Simulation summary

In the lab, MgTe (P63mc) shows a formation enthalpy of -208 kJ/mol, or -1.08 eV/atom (powder, tabulated experimental enthalpy). Within r2SCAN+D4, magnesium telluride (MgTe) (R-3m) (remark: doubtful: it includes the strain energy of another functional's geometry) is found to have an energy of formation of -0.99 eV/atom.
ScTi3In3 intermetallic (P63/m) was studied in r2SCAN, where its energy of formation equals -0.25 eV/atom.
NbIr2 intermetallic (I41/amd) was studied in MACE-MPA-0 (machine-learned potential), where its energy of formation equals -0.55 eV/atom.
Within HSE06, CsOsNO3 (Pnma) is found to have an energy of formation of -0.86 eV/atom.
Within r2SCAN, rubidium potassium nitride (RbKN4) (C2/m) is found to have an energy of formation of -0.19 eV/atom.
Within PBEsol, Ni3PtPd3Al intermetallic (C2/c) is found to have an energy of formation of -0.26 eV/atom.
Within LAK, Pb7Sn2 intermetallic (P-31m) is found to have an energy of formation of 0.08 eV/atom.
Ag2Pt2AlGa intermetallic (Pm) was studied in PBEsol, where its energy of formation equals -0.42 eV/atom.
Within PET-MAD-S 1.6+D3(BJ) (machine-learned potential), a free-standing 2D crystal of CdAt2 (R-3m) (1 layer) is found to have an energy of formation of -0.61 eV/atom.
Within HSE06, VSn intermetallic (P6/mmm) (remark: doubtful: it includes the strain energy of another functional's geometry) is found to have an energy of formation of -0.14 eV/atom.
Within HSE06, scandium zirconium nitride (ScZr5N6) (C2/m) (remark: doubtful: it includes the strain energy of another functional's geometry) is found to have an energy of formation of -1.91 eV/atom.
Hf4Zr4Ir4Co3Ni (P-43m) was studied in r2SCAN+rVV10 (remark: not the ground state; doubtful: it includes the strain energy of another functional's geometry), where its energy of formation equals -0.69 eV/atom.
calcium lanthanum indium sulfide (Ca2LaInS4) (P2/m) was studied in HSE06, where its energy of formation equals -1.85 eV/atom.
Zr3Ni4SiGe3 (Imm2) was studied in r2SCAN, where its energy of formation equals -0.79 eV/atom.
Within SevenNet-l3i5 (machine-learned potential), V6CrMo3Al2 intermetallic (I4mm) is found to have an energy of formation of -0.15 eV/atom.
Within PBEsol, Na2H4InO4Cl (P4/nmm) is found to have an energy of formation of -1.39 eV/atom.
Within PBEsol, lanthanum silver gold silicide (La4AgAuSi4) (Cm) is found to have an energy of formation of -0.73 eV/atom.
Within r2SCAN, Ta3NbAs4Se4 (C2) is found to have an energy of formation of -0.64 eV/atom.
Within MS-PBEl, gold antimonide (AuSb) (Pnma) (remark: doubtful: it includes the strain energy of another functional's geometry) is found to have an energy of formation of -0.12 eV/atom.
Within rVV10, a sheet of PdF4 (Cmce) (1 layer) is found to have an energy of formation of -1.19 eV/atom.
Al8C2S5O3 (P1) was studied in PBEsol, where its energy of formation equals -1.29 eV/atom.
Within HSE06, magnesium gallium tin arsenide (MgGa2SnAs4) (I-42m) is found to have an energy of formation of -0.42 eV/atom.
Ca3Ag3As2Sb (P-62m) was studied in r2SCAN, where its energy of formation equals -0.88 eV/atom.
Within mBEEF, Hf4ZrS5Se5 (Cm) (remark: doubtful: it includes the strain energy of another functional's geometry) is found to have an energy of formation of -1.56 eV/atom.